Calculated properties

With WC+SOC, we obtain for tetragonal Ca2ScAg3 [P4/mmm] a density of states within about 0.4 eV of the Fermi level of 0.746 states/eV per atom. With PBEsol, we obtain for a Mo dopant on a Zr site in tetragonal ZrNi2P2 [I4/mmm] (on 1 of 5 sublattice sites) a density of states within about 0.4 eV of the Fermi level of 0.421 states/eV per atom. Calculations on a neutral Ca-on-Pt antisite defect in orthorhombic CaMg2Pt [Pnma] (cell size N_atoms = 32) with HSE06 yield a density of states within about 0.4 eV of the Fermi level of 0.419 states/eV per atom. With PBEsol, we obtain for a Lu dopant on a La site in monoclinic NaLaFeWO6 [P2_1] (on 1 of 4 sublattice sites) a density of states within about 0.4 eV of the Fermi level of 0.265 states/eV per atom, a spin polarisation near the Fermi level of -99.63 %, a net spin moment of the cell of 16 μB and a largest spin moment on one atom of 3.473 μB. With PBEsol, we obtain for a neutral Mo-site vacancy in hexagonal TiNbMo2N4 [P-6m2] (cell size N_atoms = 32) a density of states within about 0.4 eV of the Fermi level of 0.389 states/eV per atom. With MS-B86bl, we obtain for Nb2Al [I4/mcm] a density of states within about 0.4 eV of the Fermi level of 0.702 states/eV per atom. With PBEsol, we obtain for WInO4 [Pmmm] a density of states within about 0.4 eV of the Fermi level of 0.271 states/eV per atom. With BEEF-vdW, we obtain for Mn6Sn2CN [C2/m] a density of states within about 0.4 eV of the Fermi level of 0.758 states/eV per atom, a spin polarisation near the Fermi level of -32.41 % and a largest spin moment on one atom of 2.713 μB. Calculations on triclinic Nb3Te2Se4 [P1] with rVV10 yield a density of states within about 0.4 eV of the Fermi level of 0.791 states/eV per atom and an energy of mixing from NbSe2 and NbTe2 in the R3m structure of 6.096 meV/atom. With r2SCAN, we obtain for a Pb dopant on a Sn site in Heusler MnCo2Sn (on 1 of 8 sublattice sites) a density of states within about 0.4 eV of the Fermi level of 0.571 states/eV per atom, a spin polarisation near the Fermi level of -5.16 %, a net spin moment of the cell of 41.97 μB and a largest spin moment on one atom of 3.499 μB. With HSE06, we obtain for a neutral Sc-on-Zn antisite defect in cubic ScCuZnAl [F-43m] (cell size N_atoms = 32) a density of states within about 0.4 eV of the Fermi level of 0.324 states/eV per atom. With PBEsol, we obtain for Sc8RuPtPd4Zn2 [C2/m] a density of states within about 0.4 eV of the Fermi level of 0.655 states/eV per atom, a shear modulus (Hill average) of 45.00 GPa, a Young's modulus (Hill average) of 119.8 GPa, a highest zone-centre vibration of the computed cell of 271.9 cm⁻¹, an energy of mixing from Sc4RuPd2Zn and Sc4PtPd2Zn in the R-3m structure of -3.567 meV/atom and a Poisson's ratio (Hill average) of 0.331. With PBEsol, we obtain for a Si dopant on a Ga site in cubic Nb6PdGa [Pm-3] (on 1 of 4 sublattice sites) a density of states within about 0.4 eV of the Fermi level of 1.191 states/eV per atom. Calculations on an In dopant on a Pd site in trigonal PdTe2 [P-3m1] (on 1 of 9 sublattice sites) with r2SCAN yield a density of states within about 0.4 eV of the Fermi level of 0.482 states/eV per atom. With r²SCAN+D3(BJ)-ATM, we obtain for orthorhombic TaW5Mo2 [Pbam] a density of states within about 0.4 eV of the Fermi level of 0.416 states/eV per atom. With SOGGA, we obtain for a neutral Hf vacancy in Hf2Ni9Sn [P4/mmm] (48-atom cell) a density of states within about 0.4 eV of the Fermi level of 0.877 states/eV per atom. Calculations on tetragonal Mn3Co4Pt [P-4m2] with r2SCAN (remark: doubtful) yield a density of states within about 0.4 eV of the Fermi level of 0.559 states/eV per atom, a spin polarisation near the Fermi level of -40.74 % and a largest spin moment on one atom of 3.946 μB. With HSEsol, we obtain for a neutral S vacancy (site 3 of 3) in Mo3ReS6Te2 [Pmm2] (24-atom cell) a density of states within about 0.4 eV of the Fermi level of 0.269 states/eV per atom. With LDA, we obtain for a Fe dopant on a Pt site (site 3 of 3) in tetragonal NbV4Pt5 [P4/mmm] (10% Fe doping) a density of states within about 0.4 eV of the Fermi level of 0.897 states/eV per atom. Calculations on a Se dopant on an O site (4-fold site) in post-perovskite CaIrO3 (on 1 of 18 sublattice sites) with rVV10 yield a density of states within about 0.4 eV of the Fermi level of 0.540 states/eV per atom. Calculations on In substituting for Sn (site 2 of 3) in AuCu2Sn3 [P-3m1] (1 in 18) with r2SCAN yield a density of states within about 0.4 eV of the Fermi level of 0.316 states/eV per atom. With r2SCAN, we obtain for a neutral Al-site vacancy (14-fold site) in monoclinic CaNi4Al8 [C2/m] (cell size N_atoms = 26) a density of states within about 0.4 eV of the Fermi level of 0.355 states/eV per atom. With PBEsol, we obtain for a Nb dopant on a Pd site in trigonal Pd2In3 [P-3m1] (on 1 of 12 sublattice sites) a density of states within about 0.4 eV of the Fermi level of 0.385 states/eV per atom. Calculations on an As dopant on a S site (next to 3 W) in orthorhombic W3VS6Se2 [Imm2] (on 1 of 12 sublattice sites) with HSE12s yield a density of states within about 0.4 eV of the Fermi level of 0.317 states/eV per atom. With vdW-DF-cx, we obtain for orthorhombic BaZnGa [Pnma] a density of states within about 0.4 eV of the Fermi level of 0.642 states/eV per atom. With HSE06, we obtain for a C dopant on a N site (next to 2 Ru) in orthorhombic La2RuN3 [Immm] (on 1 of 15 sublattice sites) a density of states within about 0.4 eV of the Fermi level of 0.218 states/eV per atom. Calculations on tetragonal Zr2AgIn [I4/mmm] with mBEEF yield a density of states within about 0.4 eV of the Fermi level of 0.918 states/eV per atom. With vdW-DF2, we obtain for monoclinic Fe5Al6 [C2/m] a density of states within about 0.4 eV of the Fermi level of 0.852 states/eV per atom, a spin polarisation near the Fermi level of -34.85 % and a largest spin moment on one atom of 1.929 μB. Calculations on orthorhombic Ti2TaMoS8 [Imm2] with HSE06+D3(BJ) yield a density of states within about 0.4 eV of the Fermi level of 0.168 states/eV per atom. Calculations on Fe3Si [Fm-3m] with r²SCAN+rVV10 yield a density of states within about 0.4 eV of the Fermi level of 0.734 states/eV per atom, a spin polarisation near the Fermi level of -42.07 % and a largest spin moment on one atom of 2.647 μB. As measured, it has an ordered moment of 1.35 μB (DO3 ordered, for Fe, polarized neutron diffraction). With r2SCAN, we obtain for a F dopant on a Cl site in tetragonal Cs2NbClI5 [I4mm] (on 1 of 4 sublattice sites) a density of states within about 0.4 eV of the Fermi level of 0.707 states/eV per atom. Calculations on a neutral Te-site vacancy (next to 3 Zr) in a sheet of Zr2VTe6 (cell size N_atoms = 27) with PBEsol yield a density of states within about 0.4 eV of the Fermi level of 0.535 states/eV per atom, a spin polarisation near the Fermi level of 26.95 % and a largest spin moment on one atom of 1.591 μB.